DFT results

HSE06 run on BiNbO4 (I41/a) finished: lowest Γ-point phonon frequency excluding acoustic modes (imaginary reported as negative) = 54.90 cm⁻¹
r2SCAN run on InSnSb (P3m1), +0.75% uniaxial strain along [0001] finished: atomic volume = 30 Å^3/atom
evGW0@r2SCAN run on Ge₂Sn₃S₄Se₆ (P3m1) finished: computed direct gap E_g,dir = 1.225 eV
r2SCAN run on Rb₂AcYTe₄ (P2/m) finished: formation enthalpy = -1.7 eV/atom
mBEEF run on Rb₂Mg₂PAs (P4mm) finished: formation enthalpy = -0.8 eV/atom
r2SCAN run on MgSe (magnesium selenide) (R3m), -1.6% uniaxial strain along [1-100] finished: lattice constant a = 4.167 Å, c-axis length = 30.81 Å, ρ = 3.292 g/cc, average nearest-neighbour interatomic distance = 2.561 Å, minimum first-shell coordination distance d_min of Se = 2.560 Å, longest center-to-vertex distance in the Se coordination polyhedron = 2.576 Å [experiment: unstrained MgSe (rock salt, Fm-3m): density 4.2 g/cm³]
PBEsol run on ZnRh₂Ga (Fm3̄m) finished: atomic volume = 13 Å^3/atom
r2SCAN run on rock-salt gallium(II) telluride (Fm3̄m) finished: atomic volume = 25 Å^3/atom [experiment: GaTe (C2/m): volume 29.94 Å³/atom (diffraction)]
PBEsol run on Na₄RaP₂ (R3̄m) finished: lowest Γ-point phonon frequency excluding acoustic modes (imaginary reported as negative) = 57.12 cm⁻¹
HSE06 run on TaPt₂ (Immm), at 12 GPa (remark: without LO-TO splitting) finished: highest-frequency Γ mode without LO–TO splitting = 189 cm⁻¹
PBEsol run on SrSnS₂ (R3̄m) finished: atomic volume = 26 Å^3/atom
PBEsol run on Hg₄SSeTe₂ (I4̄2m), -2.4% uniaxial strain along [110] finished: strain energy per atom = 2.322 meV atom⁻¹, σ (uniaxial, tension positive) = -1.011 GPa
SevenNet-0 (machine-learned potential) run on VAg₂ (P6/mmm) (remark: not the ground state) finished: formation enthalpy = 0.4 eV/atom
HSE06+D3 run on 2H-tungsten diselenide, +3% shear strain between [11-20] and [0001] finished: average nearest-neighbour interatomic distance = 2.513 Å, minimum first-shell coordination distance d_min of W = 2.513 Å, longest center-to-vertex distance in the W coordination polyhedron = 2.515 Å
r2SCAN run on AgGeNS (C2/c) finished: elastic Debye temperature θ_D = 186.8 K
PBEsol+U run on PrRhSi (P4/nmm) finished: total magnetic moment per atom = 0.3 Bohr magnetons per atom